First-principles data

AlB2N3 [P63mc] / DD-RSH-CAM / calculated smallest direct gap: 7.486 eV
Bi$_2$O$_2$Se [I4/mmm], -1.5% isotropic strain within the (110) plane / PET-MAD-S 1.6 (machine-learned potential) / volume: 18.2 Å³/atom; vs experimental value: unstrained Bi2O2Se (I4/mmm): volume 18.49 Å³/atom (diffraction)
Al$_4$FeTi$_3$ [P4/mmm], lattice fixed to that of Mn$_3$FeAl$_4$ / PBEsol / mean distance to the nearest neighbour: 2.485 Å / mean distance from the Ti site to its 14 nearest neighbours: 2.723 Å
AsGa$_3$P$_2$ [Pmn2$_1$] / PET-OMAD-S (machine-learned potential) / formation energy: -0.37 eV/atom
Ir$_3$LiTi$_2$ [P4/mmm] / PBEsol / density of states within about 0.2 eV of the Fermi level: 0.369 states/eV per atom
Nb$_2$Pt [I4/mcm], -1.6% isotropic strain within the (001) plane / WC / density of states within about 0.2 eV of the Fermi level: 0.984 states/eV per atom
CaSeTe$_3$Zn$_3$ [R3m], -0.8% isotropic strain within the (0001) plane / r²SCAN / lattice constant a: 4.348 Å / lattice constant c: 43.93 Å / density: 4.835 g/cm³ / mean distance to the nearest neighbour: 2.617 Å / shortest distance from Zn to its first shell of neighbours: 2.463 Å / longest distance from Zn to its first shell of neighbours: 2.669 Å
Ge$_3$Si$_4$ [R3m] / optB88-vdW / calculated band gap: 0.44 eV
CS$_2$ [R-3c], under an applied pressure of 8 GPa / PET-MAD-S 1.6+D3(BJ) (machine-learned potential) (remark: without LO-TO splitting) / highest zone-center phonon frequency: 1595 cm-1; vs experimental value: CS2 (Cmce) at ambient pressure: highest zone-centre phonon 1530 cm⁻¹ (ATR infrared)
CoFe$_2$ [I4/mmm], under an applied pressure of 16 GPa / MACE-MPA-0 (machine-learned potential) / lowest optical phonon at the zone centre (negative if imaginary): 220.3 cm⁻¹
zinc-blende CdS, uniaxial [111] strain of -1.5% / DD-r2SCANH / calculated band gap: 2.40 eV; vs experimental value: unstrained CdS (sphalerite, F-43m): band gap 2.42 eV (298 K)
GeMnSnTe$_4$ [Cm] / MACE-MPA-0 (machine-learned potential) / formation energy: -0.16 eV/atom